* BaAgLiSe2 (Cmme, orthorhombic): LDA effective mass of electrons 0.17 mₑ
* CoAuAgIn (I-4m2, tetragonal): WC near-Fermi-level density of states (DOS, window half-width ≈ 0.4 eV) 0.776 states/eV per atom, maximum site-projected spin moment 1.252 Bohr magnetons
* F (P21/c, monoclinic): rev-vdW-DF2 (remark: doubtful) mean atomic volume 15.2 Å3/atom
* Pb4CdS5 (I4, tetragonal): PBEsol lowest q = 0 optical phonon frequency ν_opt (minus sign if imaginary) 43.98 1/cm
* LaCuSeSO8 (P3m1, trigonal): r2SCAN mean atomic volume 14.2 Å3/atom
* Zn2Ga2S2Se3 (P-3m1): HSE06+D3(BJ) calculated smallest direct gap 1.507 eV, directionally averaged hole effective mass (harmonic mean) 0.505 mₑ
* Pd12In3Sn (P4/mmm), on the lattice of Ag12In3Sn: HSE06 calculated energy band gap 0.00 eV
* ZrSnSe2Te2 (P-3m1, trigonal), +3% biaxial strain in the (0001) plane, other dimensions held: LDA near-Fermi-level density of states (DOS, window half-width ≈ 0.2 eV) 0.292 states/eV per atom
* kyanite (Al2SiO5) (P-1), +3% uniaxial strain along [010], other dimensions held: evGW0@r2SCAN calculated smallest direct gap 8.841 eV [measured: unstrained Al2SiO5 (kyanite, P-1): band gap 9.4 eV (300 K, normal-incidence specular reflectance)]
* SrRuFeO6 (P-31c, trigonal), -1.5% biaxial strain in the (0001) plane: M05 (remark: doubtful) maximum site-projected spin moment 2.700 Bohr magnetons
* LaAlOSe2 (P4/nmm, tetragonal): mBJ effective mass of electrons 1.69 mₑ
* Cr2FeGa (F-43m, cubic): PBEsol (remark: doubtful) mean atomic volume 11.5 Å3/atom
* TaV3Ir2Co4 (Cmmm): r2SCAN mean atomic volume 12.5 Å3/atom
* Ga6IrTeSe (P-62m): BEEF-vdW (remark: doubtful: it includes the strain energy of another functional's geometry) ΔEf -0.14 eV per atom
* Zr3S2Se2Te2 (P-3m1): rev-vdW-DF2 near-Fermi-level density of states (DOS, window half-width ≈ 0.2 eV) 0.240 states/eV per atom
* RbKCdTe (F-43m, cubic): optB88-vdW calculated smallest direct gap 1.545 eV
* delafossite CuGaO2, +3.38% shear strain between [1-100] and [0001]: PBEsol effective mass of electrons 0.47 mₑ
* CdMgSTe (I-4m2, tetragonal), at 4 GPa: PBEsol calculated energy band gap 0.00 eV
* TaNbS4 (Cm, monoclinic): vdW-DF-cx (remark: doubtful: it includes the strain energy of another functional's geometry) energy relative to the Pm ordering 1.235 meV per atom
* MgCu2WN4 (I-42m, tetragonal): PET-MAD-S 1.6 (machine-learned potential) ΔEf -0.21 eV per atom
* Pb5GeO8 (P-1): rev-vdW-DF2 mean atomic volume 16.4 Å3/atom
* La4PTe3 (R-3m): PET-OMat-S (machine-learned potential) lowest q = 0 optical phonon frequency ν_opt (minus sign if imaginary) 54.08 1/cm
* NiAg (Pmma, orthorhombic), spins alternating (010) planes: HSE06 near-Fermi-level density of states (DOS, window half-width ≈ 0.4 eV) 0.277 states/eV per atom, maximum site-projected spin moment 0.958 Bohr magnetons
* A15 V3Pt: PET-OMat-S (machine-learned potential) incompressibility 207 GPa
* Ga5N3As2 (R3m, rhombohedral): r2SCAN calculated density 5.784 g/cc, mean distance to the closest neighbouring atom 2.071 angstrom, cell parameter a 3.505 angstrom, c-axis lattice parameter 43.77 angstrom, mean radius of the first coordination shell around the gallium site 2.127 angstrom
* K2In3 (I4/mmm, tetragonal): PET-OMat-S (machine-learned potential) ΔEf -0.12 eV per atom
* Be2C (Fm-3m, cubic): PET-MAD-S 1.6 (machine-learned potential) mean atomic volume 6.7 Å3/atom [measured: volume 6.77 Å³/atom (diffraction)]
* nitronium nitrate (N2O5): G0W0+BSE (remark: doubtful: the reference from which the result counts may be unsound) EB of the lowest-lying direct exciton 1.780 eV
* Rb2LiNiF6 (Fm-3m): SevenNet-0 (machine-learned potential) mean atomic volume 14.4 Å3/atom
* IrSeBr (Pmmn, orthorhombic), at 3 GPa: MACE-MPA-0+D3(BJ) (machine-learned potential) mean atomic volume 21.7 Å3/atom
* Ca8Rh (Fm-3m, cubic): HISS calculated energy band gap 0.00 eV
* LiCo3C (Pm-3m, cubic): AM05 near-Fermi-level density of states (DOS, window half-width ≈ 0.2 eV) 0.989 states/eV per atom, spin polarisation near the Fermi level -81.99 %, maximum site-projected spin moment 0.701 Bohr magnetons